Simulation summary

- LaScSi2O7 in C2, -2% equibiaxial strain in (001): PET-MAD-S 1.6 (machine-learned potential) volume 12.5 Å³ per atom
- vesignieite (BaH2Cu3V2O10) in C2/m, +2% equibiaxial strain in (010): DFT (PBE) volume 12.2 Å³ per atom; vs measured: unstrained BaH2Cu3V2O10 (C2/m): volume = 11.64 Å³/atom (diffraction)
- LaNiBN in P4/nmm, -1.5% biaxial strain in the (100) plane: PET-MAD-S 1.6 (machine-learned potential) volume 12.7 Å³ per atom; vs measured: unstrained LaNiBN (P4/nmm): volume = 13.29 Å³/atom (diffraction)
- WHf2SnS8 in C2/m: DFT (PBE) volume 23.3 Å³ per atom
- GeTa2C2Sn in P3m1, +0.5% equibiaxial strain in (0001): DFT-LDA volume 16.5 Å³ per atom
- Pb2GeSiO8 in Cmm2: PET-MAD-S 1.6 (machine-learned potential) volume 11.1 Å³ per atom
- wurtzite BN: DFT (PBE) volume 6.0 Å³ per atom; vs measured: BN (F-43m): volume = 5.91 Å³/atom (diffraction)
- CdHgSeTe in R3m, external pressure of 3 GPa: Stillinger-Weber (force field) volume 28.9 Å³ per atom